SnSiO3 [No. 13]; r2SCAN; density 4.854 g/cm^3; ⟨dNN⟩ 1.732 Å; a 5.339 Å; b lattice parameter 4.773 Å; c-axis lattice parameter 5.379 Å; angle β between the conventional lattice vectors a and c 103.5 degrees
Fe3Co2Mn [No. 65]; PBE; density 8.208 g/cm^3; ⟨dNN⟩ 2.458 Å; a 4.036 Å; b lattice parameter 12.10 Å; c-axis lattice parameter 2.819 Å; average of the 14 shortest interatomic distances from the Mn site 2.626 Å
La4Si3O12 [No. 148]; PBE; density 6.547 g/cm^3; ⟨dNN⟩ 1.923 Å; a 5.307 Å; c-axis lattice parameter 25.95 Å; average of the 6 shortest interatomic distances from the Si site 1.850 Å; vs measured: La4Si3O12 (hexagonal, P63/m): density 5.3 g/cm³
Hg4SSe3 [No. 6]; PBEsol; density 7.906 g/cm^3; ⟨dNN⟩ 2.604 Å; a 7.030 Å; b lattice parameter 4.298 Å; c-axis lattice parameter 7.447 Å; angle β between the conventional lattice vectors a and c 90.03 degrees
lithium metatantalate [No. 127]; PBE; density 6.742 g/cm^3; ⟨dNN⟩ 2.068 Å; a 5.427 Å; c-axis lattice parameter 3.945 Å; average of the 12 shortest interatomic distances from the Li site 2.758 Å; vs measured: LiTaO3 (3m, R3c): density 7.45 g/cm³ (single crystal)
MnWAl2 [No. 123]; PBE; density 8.373 g/cm^3; ⟨dNN⟩ 2.737 Å; a 3.875 Å; c-axis lattice parameter 3.866 Å; average of the 8 shortest interatomic distances from the W site 2.737 Å
ZnY2Se4 [No. 121]; PBE; density 4.727 g/cm^3; ⟨dNN⟩ 2.576 Å; a 6.833 Å; c-axis lattice parameter 8.412 Å; average of the 4 shortest interatomic distances from the Y site 2.781 Å
elemental potassium [No. 229]; PBE; density 0.904 g/cm^3; vs measured: density 870 kg/m³, or 0.87 g/cm³ (bcc, 293 K)
Sr2CdWO6 [No. 59]; r2SCAN; density 6.745 g/cm^3; ⟨dNN⟩ 2.088 Å; a 5.783 Å; b lattice parameter 8.210 Å; c-axis lattice parameter 5.885 Å; minimum distance from W to any other atom 1.885 Å
wurtzite SiGe [No. 186], hexagonal wurtzite as starting point; PBE; density 3.788 g/cm^3; ⟨dNN⟩ 2.425 Å; a 3.953 Å; c-axis lattice parameter 6.527 Å; minimum distance from Si to any other atom 2.425 Å
IrNiSi4 [No. 166]; PBEsol; density 7.087 g/cm^3; ⟨dNN⟩ 2.363 Å; a 3.919 Å; c-axis lattice parameter 19.20 Å; average of the 8 shortest interatomic distances from the Ir site 2.432 Å
YAgO2 [No. 194]; PBE; density 5.649 g/cm^3; ⟨dNN⟩ 2.126 Å; a 3.531 Å; c-axis lattice parameter 12.45 Å; average of the 6 shortest interatomic distances from the Y site 2.290 Å
RuIr3Si8 [No. 12]; PBEsol; density 8.237 g/cm^3; ⟨dNN⟩ 2.442 Å; a 13.31 Å; b lattice parameter 3.991 Å; c-axis lattice parameter 6.955 Å; angle β between the conventional lattice vectors a and c 99.91 degrees
rhombohedral perovskite cesium tribromogermanate; PBEsol; density 4.472 g/cm^3; ⟨dNN⟩ 2.867 Å; a 7.738 Å; c-axis lattice parameter 9.567 Å; vs measured: a = 7.899, c = 9.998 Å (powder X-ray diffraction)
HfSiC2 [P63mc]; PBEsol; density 7.398 g/cm^3; ⟨dNN⟩ 1.964 Å; a 3.280 Å; c-axis lattice parameter 11.11 Å; average of the 4 shortest interatomic distances from the Hf site 2.120 Å
Ga2AsI [P3m1]; rVV10; density 4.352 g/cm^3; ⟨dNN⟩ 2.692 Å; a 4.103 Å; c-axis lattice parameter 35.74 Å; average of the 3 shortest interatomic distances from the As site 2.463 Å
Si6O [No. 163]; PBEsol; density 3.362 g/cm^3; ⟨dNN⟩ 2.257 Å; a 5.009 Å; c-axis lattice parameter 8.387 Å; average first-shell bond length around the Si site 2.257 Å
YGe2SbTe5 [P3m1], P3m1 order with 10% unlike pairs; rVV10; density 5.717 g/cm^3; ⟨dNN⟩ 2.982 Å; a 4.332 Å; c-axis lattice parameter 35.53 Å
Au2In2SeS3 [C2]; r2SCAN; density 6.494 g/cm^3; ⟨dNN⟩ 2.400 Å; a 12.69 Å; b lattice parameter 5.968 Å; c-axis lattice parameter 6.168 Å; angle β between the conventional lattice vectors a and c 119.0 degrees
GaB3N2P2 [No. 25]; PBE+D3(BJ); density 3.073 g/cm^3; ⟨dNN⟩ 1.609 Å; a 3.058 Å; b lattice parameter 6.355 Å; c-axis lattice parameter 5.342 Å; average of the 2 shortest interatomic distances from the Ga site 1.780 Å
ScGa3O6 [No. 146]; PBE; density 5.496 g/cm^3; ⟨dNN⟩ 1.967 Å; a 5.142 Å; c-axis lattice parameter 13.86 Å; average of the 6 shortest interatomic distances from the Ga site 2.041 Å
Li8S3O [Pm-3m], +0.75% biaxial strain in the (001) plane; PBE; density 1.691 g/cm^3; ⟨dNN⟩ 2.275 Å; minimum first-shell distance around S 2.426 Å; distance from S to its farthest first-shell neighbor 2.429 Å; εzz (z normal to the (001) plane) -0.260 %
ScGa2BP4 [Pm]; PBE; density 3.384 g/cm^3; ⟨dNN⟩ 2.210 Å; a 6.344 Å; b lattice parameter 3.709 Å; c-axis lattice parameter 6.654 Å; angle β between the conventional lattice vectors a and c 90.08 degrees
Hf2GeSn [No. 156]; PBE; density 9.503 g/cm^3; ⟨dNN⟩ 2.874 Å; a 3.248 Å; c-axis lattice parameter 10.49 Å; average first-shell bond length around the Hf site 2.963 Å